Computed values

When an orthorhombic MnFeB2(010) slab in Pmc21, no. 26 (12.1 Å thick film) is calculated with PBEsol, the surface formation energy is 3.5 J m⁻².

When an orthorhombic CdHgZnS3(010) slab in Imm2, no. 44 (5.9 Å thick film) is calculated with PBE+D3(BJ), the ionization energy is 5.6 eV.

When a B2 FeAl(110) slab (6.0 Å thick film) is calculated with PBE (remark: doubtful: it includes the strain energy of another functional's geometry), the surface formation energy is 2.1 J m⁻².

When an atomically thin sheet of rhombohedral In2SeS in R3m, no. 160 (2-layer-thick film) is calculated with RPBE+D3 (remark: doubtful), the ionization energy is 5.6 eV.

When phosphorus on the arsenic site in c-BAs (sublattice concentration 1/27) is calculated with GFN1-xTB (tight binding), the calculated maximum bandgap in the neighbourhood of the Fermi energy is 1.280 eV and the calculated E_gap (HOMO-LUMO) is 1.280 eV. As measured, undoped BAs (zincblende, F-43m) has a band gap of 1.83 eV (single crystal, UV-Vis transmission).

When MoNi in P4/mmm is calculated with PBE (remark: doubtful: it includes the strain energy of another functional's geometry), the ΔEf is 0.0 eV per atom.

When tetragonal Na6SbPS8 in P-4, no. 81 is calculated with revPBE (remark: doubtful: it includes the strain energy of another functional's geometry), the E_mix (ref. Na3PS4 and Na3SbS4, both P-421c) is 5.759 meV per atom.

When a neutral missing phosphorus atom (site 2 of 3) in a sheet of As4P3Br3 (30 atoms per supercell) is calculated with HSE06 (remark: doubtful), the E_vac − E_CBM is 4.6 eV.

We ran PBEsol on phosphorus on the selenium site in orthorhombic Na2MgSe2 in Ibam, no. 72 (sublattice concentration 1/12) and found that its net spin magnetic moment per cell is 0.999 μ_B and its maximum spin magnetic moment on a single atom is 0.291 μ_B.

When a sheet of Bi2Sb2SeTe4S is calculated with LDA, the calculated energy gap is 0.7 eV.

We ran SevenNet-l3i5 (machine-learned potential) on monoclinic CoNiGeSi in P21, no. 4 and found that its Hill-averaged shear modulus GH is 47.79 GPa and its VRH Young's modulus is 132.4 GPa.

We ran PBEsol on a trigonal Ga3As2Sb(11-20) slab in P3m1, no. 156 (8.2 Å thick film) and found that its E_vac − E_CBM is 4.0 eV.